Calculated properties

- Sc$_3$In$_2$Al$_3$N$_8$ (scandium indium aluminum nitride) (space group Cm), +1.5% (010) biaxial strain: PBE hole effective mass (harmonic mean over directions) 0.509 m0, energy relative to the unstrained structure 4.161 meV atom⁻¹, mean biaxial stress (tension positive) 4.058 GPa
- Cu2In2SeS3 (space group C2): r²SCAN (remark: doubtful: the gap is so narrow that the bands may be inverted) hole effective mass (harmonic mean over directions) 0.250 m0
- MgBrI (space group P3m1): LDA calculated direct band gap 3.052 eV
- Mg$_3$S$_2$Te (space group P3m1): r²SCAN average electron effective mass 0.26 m0
- GdFePt (space group Imma), -1.2% biaxial strain in the (001) plane: PBE N(E) within ~0.2 eV of E$_F$ 0.840 states/eV per atom, spin polarization near E$_F$ -51.64 %, largest local magnetic moment (spin contribution) 6.653 μB, energy relative to the unstrained structure 3.478 meV atom⁻¹, mean biaxial stress (tension positive) -2.516 GPa
- InBNP (space group P-6m2): PBE+D3(BJ) volume 17.1 Å³/atom
- TlPbI$_2$Br (space group P4/mmm): AM05 hole effective mass (harmonic mean over directions) 0.112 m0
- SnGeSi$_4$N$_8$ (space group Pm): PBE0@PBE calculated band gap 4.80 eV
- VNbO$_4$ (vanadium niobium oxide) (space group I$\bar{4}$m2), -0.5% (100) biaxial strain: LDA volume 11.6 Å³/atom
- intermetallic IrCu$_3$ (space group Fm$\bar{3}$m): PET-OMat-S (machine-learned potential) volume 12.7 Å³/atom
- CsNiI$_3$ (cesium nickel iodide) (space group P6$_3$/mmc): PBEsol net spin moment 0.00 μB/atom
- InGaSb$_2$ (indium gallium antimonide) (space group P3m1), -2% (10$\bar{1}$0) biaxial strain: PET-MAD-S 1.6 (machine-learned potential) lowest zone-center optical phonon frequency (negative if imaginary) 39.17 cm-1
- Mn2SiMoO7 (space group Cm): PBEsol+U calculated band gap 1.05 eV
- TiCr$_3$N$_2$ (titanium chromium nitride) (space group Imm2): PBEsol volume 10.0 Å³/atom
- tetragonal Ir₂ZnB₂ (iridium zinc boride) (space group No. 139): PBE (remark: without LO-TO splitting) top zone-centre optical mode 714 cm-1
- Ca4GaSb (space group R-3m): optB88-vdW (remark: doubtful: it includes the strain energy of another functional's geometry) ΔH$_f$ -0.66 eV/atom
- Cu$_2$GaAlO$_4$ (copper gallium aluminum oxide) (space group P$\bar{3}$m1): optB86b-vdW (remark: doubtful: it includes the strain energy of another functional's geometry) ΔH$_f$ -1.88 eV/atom
- HFeO$_2$ (space group P$\bar{1}$), P = 2 GPa: PBEsol+U largest local magnetic moment (spin contribution) 4.203 μB; vs measured: HFeO2 (Pnma) at ambient pressure: ordered moment 4.45 μB (powder, for Fe, neutron diffraction)
- CoNiGeSi (space group Pmmm): PBEsol N(E) within ~0.2 eV of E$_F$ 0.583 states/eV per atom, average band velocity magnitude at E$_F$ 4.599 10⁵ m/s
- Cd$_2$TeSe (space group P4mm): vdW-DF-cx calculated band gap 0.00 eV
- Zr$_3$NiSi$_4$ (zirconium nickel silicide) (space group Pm): PBEsol mean distance between the nickel site and the 7 closest atoms 2.466 Å
- rhombohedral molybdenum disulphide, +0.75% (0001) biaxial strain: PBE+D3(BJ) (remark: without LO-TO splitting) top zone-centre optical mode 460 cm-1; vs measured: unstrained MoS2 (P63/mmc): highest zone-centre phonon 470 cm⁻¹ (300 K, infrared reflectivity)
- intermetallic MnCoNi$_2$ (space group Pmmm): PET-OMat-S (machine-learned potential) ΔH$_f$ -0.02 eV/atom
- intermetallic TiAl$_2$ (space group P$\bar{3}$m1): r²SCAN N(E) within ~0.2 eV of E$_F$ 0.859 states/eV per atom